First-principles data

Task: estimate the DFT (r2SCAN) result for Nb on the Ta site in TaWCN (space group #25) (25% Nb doping).
Answer: unit cell dimension a 2.859 Å, b 2.944 Å, cell length c 5.088 Å, average nearest-neighbor distance at the 6-coordinate dopant site 2.244 Å and volume change per atom 0.031 %

Task: estimate the WC result for a neutral C vacancy defect (site 3 of 6) in PbSi₅C₆ (space group #156) (36-atom supercell) (remark: doubtful).
Answer: net spin magnetic moment per cell 0.133 Bohr magnetons and highest spin moment of any atom 0.010 Bohr magnetons

Task: estimate the DFT (LDA) result for Ti2TaVGe4Si4 (space group C222).
Answer: density of states within about 0.4 eV of the Fermi energy 0.354 states/eV per atom

Q: What does DFT (r2SCAN) give for InAlO₃ (space group #8)?
A: The mh* (harmonic average over directions) is 2.825 m₀.

Q: What does DFT (r2SCAN) give for the (010) surface of Ga2AlAsSb2 (space group Imm2) (8.6 Å film)?
A: The VBM depth below vacuum is 4.88 eV.

Task: estimate the DFT (PBEsol) result for a neutral P vacancy defect (site 2 of 6) in In₃Ga₂AlP₆ (space group #156) (36-atom supercell) (remark: doubtful: the moment doesn't fit the electron count, so bands are partly filled on this k-mesh).
Answer: net spin magnetic moment per cell 0.559 Bohr magnetons and highest spin moment of any atom 0.053 Bohr magnetons

Q: What does HSEsol give for In₂AlAs₃ (space group #156)?
A: The theoretical lowest direct bandgap is 0.706 eV.

Q: What does DFT (r2SCAN) give for a sheet of WSeTe (space group P-3m1) (2 layers)?
A: The theoretical lowest direct bandgap is 0.851 eV.

Task: estimate the PET-OMat-S (machine-learned potential) result for a (100) slab of IrCuAl₄ (space group #97) (9.1-Å-thick slab).
Answer: specific surface energy 1.41 J/m2

As measured, BN (P63mc) has a = 2.55 Å (wurtzite, 300 K) and a density of 3.48 g/cm³ (wurtzite, 300 K).
Task: estimate the DFT (r2SCAN) result for w-boron nitride.
Answer: unit cell dimension a 2.544 Å, cell length c 4.208 Å, crystal density 3.495 g/cm^3, ⟨dNN⟩ 1.561 Å and B–neighbour distance averaged over the 4 closest atoms 1.565 Å

Q: What does SevenNet-0 (machine-learned potential) give for ZnCd₃O₄ (space group #215)?
A: The Voigt–Reuss–Hill shear modulus is 23.36 GPa, the Hill Young's modulus EH is 65.11 GPa, the excess enthalpy over a mechanical mixture of F-43m ZnO and F-43m CdO is 9.035 meV per atom, the Poisson's ratio (Voigt–Reuss–Hill average) is 0.394, the longitudinal sound speed in the polycrystalline material is 4.656 km s⁻¹ and the transverse sound velocity vt of the polycrystalline aggregate is 1.950 km s⁻¹.

Q: What does DFT (PBE) give for a (110) slab of TaNbGa₆ (space group #67) (11.5-Å-thick slab)?
A: The work function φ is 4.25 eV.

Task: estimate the PBE+D3(BJ) result for a free-standing 2D crystal of Mn₂VSbTe₅ (space group #156) (layer number N = 1).
Answer: net magnetic moment μ 1.26 μB/atom

Task: estimate the DFT (LDA) result for a neutral N vacancy defect (site 8 of 8) in HfSi₂N₄ (space group #6) (28-site supercell, all Δμ = 0 relative to the elemental phases).
Answer: formation energy 5.23 eV

Q: What does DFT (PBEsol) give for In5Sb4Bi (space group Imm2)?
A: The bulk modulus B0 is 41 GPa.

Task: estimate the DFT (LDA) result for Y3NiPd2Al3 (space group P-6).
Answer: volume per atom 18.3 Å³/atom

Q: What does DFT (LDA) give for a (010) slab of beta-tungsten diphosphide (11.2-Å-thick slab)?
A: The work function φ is 5.12 eV.

Q: What does DFT (PBEsol) give for the (100) surface of WReCo2P2 (space group Pmn21) (5.7 Å film) (remark: doubtful: it includes the strain energy of another functional's geometry)?
A: The specific surface energy is 2.68 J/m2.

Q: What does DFT (PBE) give for a neutral N vacancy defect (site 2 of 2) in beta-silicon nitride (28-site supercell, μ_N at the N-rich limit) (remark: doubtful: it includes the strain energy of another functional's geometry)?
A: The formation energy is 5.62 eV.

In the lab, Al2Cu (Al2Cu type, I4/mcm) shows a band gap of 0 eV (a metal, no gap).
Task: estimate the PBEsol+D3 result for Al₂Cu (space group #12).
Answer: theoretical bandgap energy 0.00 eV

Q: What does SevenNet-0 (machine-learned potential) give for InGa3O6 (space group Pc)?
A: The formation energy is -1.73 eV per atom.

Q: What does DFT (PBE) give for a neutral N vacancy defect (site 1 of 4) in Hf₄TiCN₄ (space group #8) (30-atom supercell)?
A: The mean radial displacement of the defect's first coordination shell (positive outward) is 0.088 Å and the largest atomic shift in the host crystal is 0.146 Å.

Q: What does DFT (r2SCAN) give for RhNiAl₂ (space group #123)?
A: The formation energy is -0.91 eV per atom.

As measured, YTaO4 (P2/c) has an optical gap of 5.1 eV (at an unstated temperature, from absorption and luminescence, on a powder).
Q: What does DFT (r2SCAN) give for M'-yttrium tantalate (space group #13)?
A: The theoretical maximum bandgap in the neighbourhood of the Fermi energy is 4.539 eV and the theoretical energy of the lowest unoccupied state relative to the highest occupied state is 4.539 eV.